DFT results

[r2SCAN+D3] rock-salt lithium fluoride: lattice parameter a = 3.959 Å [observed: a = 4.026 Å]
[revPBE] SiP2O7 (Pa-3): volume per atom = 11.8 Å^3/atom [observed: SiP2O7 (P21/c): volume 10.88 Å³/atom (diffraction)]